AM05 run on tetragonal Pb2SnNbO6 (lead tin niobium oxide) (P4/mmm, No. 123), at 15 GPa finished: mean atomic volume = 12.7 Å³ per atom
MACE-MPA-0 (machine-learned potential) run on tetragonal Ta2O5 (tantalum oxide) (I4/mmm, No. 139) finished: mean atomic volume = 19.0 Å³ per atom [expt.: Ta2O5 (Pmmm): volume 12.73 Å³/atom (diffraction)]
MACE-MPA-0 (machine-learned potential) run on beta-brass (CuZn) (Pm-3m) finished: mean atomic volume = 13.0 Å³ per atom [expt.: volume 12.77 Å³/atom (diffraction)]
GFN1-xTB (tight binding) run on InAl2P3 (Pmm2), -3.6% biaxial strain in the (010) plane finished: mean atomic volume = 22.1 Å³ per atom
PBE run on orthorhombic ScNbH2 (scandium niobium hydride) (Pmmm, No. 47) finished: mean atomic volume = 11.6 Å³ per atom
MEAM (force field) run on cubic Mn-Co compound Mn3Co5 (Im-3m, No. 229) finished: mean atomic volume = 11.3 Å³ per atom
PBE run on orthorhombic Hf3ZrN4 (hafnium zirconium nitride) (Cmmm, No. 65), +2% biaxial strain in the (001) plane finished: mean atomic volume = 12.1 Å³ per atom
PBEsol+D3(BJ) run on trigonal MgCdPI (P3m1, No. 156), +0.5% biaxial strain in the (0001) plane finished: mean atomic volume = 28.7 Å³ per atom
r2SCAN run on HgSnSiO (R3m) finished: mean atomic volume = 23.1 Å³ per atom
PBE run on cubic Pb2ZnReO6 (lead zinc rhenium oxide) (Fm-3m, No. 225) finished: mean atomic volume = 13.2 Å³ per atom
MACE-MPA-0 (machine-learned potential) run on monoclinic HfTiNb2N4 (hafnium titanium niobium nitride) (P2/m, No. 10) finished: mean atomic volume = 10.8 Å³ per atom
PBE run on orthorhombic InGaNSb (Pmm2, No. 25) finished: mean atomic volume = 22.0 Å³ per atom